Calculated properties

crystal  symmetry  system  measured  functional  remark  result
Pb2SbVO6  Amm2, No. 38  +2% uniaxial deformation along [010]  -  HSE06  -  net moment 0.18 μB/atom
ZrPtS4 (zirconium platinum sulfide)  P2/m, No. 10  -  -  PBE+D3(BJ)  -  shortest distance from Pt to its first shell of neighbours 2.420 Å; longest distance from Pt to its first shell of neighbours 2.444 Å
L21 Ni2MgSn  -  -  -  MACE-MPA-0 (machine-learned potential)  -  shear modulus (Hill average) 47.55 GPa; Young's modulus (Hill average) 125.6 GPa; elastic constant C11 147.2 GPa; elastic constant C12 101.6 GPa; elastic constant C44 77.43 GPa; Poisson's ratio (Hill average) 0.321
MgLa2WO6  R-3  +1.2% biaxial strain in the (11-20) plane  -  PET-OMat-S (machine-learned potential)  -  energy relative to the unstrained cell -1.873 meV/atom; mean in-plane stress, positive in tension 0.175 GPa
CdPbS2  R3m  on the lattice of CdHgS2  -  PBE  without LO-TO splitting  top optical phonon 319 cm-1
hexagonal zinc(II) sulfide  -  (0001)-plane biaxial strain: +2%  unstrained ZnS (F-43m): highest zone-centre phonon = 277 cm⁻¹ (Raman scattering at room temperature)  PBEsol+D3(BJ)  without LO-TO splitting  top optical phonon 345 cm-1
TaSiC2  R3m, No. 160  -  -  PBEsol  -  resistivity times mean free path, ρλ (in the basal plane) 16.17 10⁻¹⁶ Ω m²; resistivity times mean free path, ρλ (along c) 12.53 10⁻¹⁶ Ω m²
BaSiN2  R3m, No. 160  -  BaSiN2 (Cmce): optical gap = 4.1 eV (roughly, at an unstated temperature)  PBE+D3(BJ)  -  calculated smallest direct gap 1.088 eV